- Fe3Co5 (Amm2), -1.2% biaxial strain in the (001) plane: GGA-PBEsol lattice constant a 4.046 Å, lattice parameter b 4.849 Å, length of lattice vector c 8.644 Å, calculated density 9.052 g/cm3, mean distance to the closest neighbouring atom 2.416 Å, min. Fe–1NN distance 2.418 Å
- Ba2O6TiZr (#123), (110) in-plane biaxial strain of -2.4%: GGA-PBE lattice constant a 5.810 Å, length of lattice vector c 4.060 Å, calculated density 6.182 g/cm3, mean distance to the closest neighbouring atom 2.172 Å, min. Zr–1NN distance 2.030 Å, longest Zr–X distance (X = first-shell neighbor) 2.152 Å
- Ge6PbSi4Sn (#21): GGA-PBE lattice constant a 5.812 Å, lattice parameter b 17.66 Å, length of lattice vector c 5.813 Å, calculated density 4.867 g/cm3, mean distance to the closest neighbouring atom 2.494 Å
- ordered Ge0.5Si0.5O2 (#65), +1% uniaxial strain parallel to [001]: GGA-PBEsol lattice constant a 6.061 Å, lattice parameter b 6.124 Å, length of lattice vector c 2.823 Å, calculated density 5.221 g/cm3, mean distance to the closest neighbouring atom 1.816 Å, min. O–1NN distance 1.799 Å
- ZrTiS2Se2, sheet, +0.5% uniaxial strain along a shortest lattice vector: GGA-PBEsol lattice constant a 3.567 Å, lattice parameter b 6.144 Å, mean distance to the closest neighbouring atom 2.486 Å, distance between the outermost atomic planes 3.043 Å, min. S–1NN distance 2.422 Å, longest S–X distance (X = first-shell neighbor) 2.512 Å
- Bi2Sb2SeTe5, 2D form: GGA-PBEsol lattice constant a 4.246 Å, lattice parameter b 7.354 Å, mean distance to the closest neighbouring atom 2.942 Å, distance between the outermost atomic planes 7.494 Å
- BiO6Sr2Ta (#123): LDA lattice constant a 4.191 Å, length of lattice vector c 8.385 Å, calculated density 7.453 g/cm3, mean distance to the closest neighbouring atom 2.212 Å
- Nb3AsP2 (Cm), Cm order with 50% unlike pairs: GGA-PBEsol lattice constant a 11.88 Å, lattice parameter b 3.356 Å, length of lattice vector c 10.08 Å, calculated density 7.162 g/cm3, mean distance to the closest neighbouring atom 2.532 Å, cell angle beta (conventional cell) 106.4 deg
- Rb3VSe4 (I-42m): GGA-PBE lattice constant a 7.300 Å, length of lattice vector c 13.51 Å, calculated density 2.876 g/cm3, mean distance to the closest neighbouring atom 2.722 Å
- EuNiGa3 (Pm-3m): PBE+U lattice constant a 6.516 Å
- hexagonal lanthanum(III) oxide (#164), (0001) in-plane biaxial strain of +1.5%: GGA-PBEsol lattice constant a 3.963 Å, length of lattice vector c 5.918 Å, calculated density 6.721 g/cm3, mean distance to the closest neighbouring atom 2.440 Å, min. O–1NN distance 2.373 Å, longest O–X distance (X = first-shell neighbor) 2.707 Å; vs measured: unstrained La2O3 (P-3m1): a = 3.93, c = 6.12 Å (powder X-ray diffraction); unstrained La2O3 (hexagonal, P-3m1): density 6.51 g/cm³ (X-ray)
- ordered Sn0.75Ge0.25O2 (#65), +1% uniaxial strain parallel to [010]: GGA-PBEsol lattice constant a 6.622 Å, lattice parameter b 6.706 Å, length of lattice vector c 6.256 Å, calculated density 6.656 g/cm3, mean distance to the closest neighbouring atom 1.976 Å, min. Sn–1NN distance 2.037 Å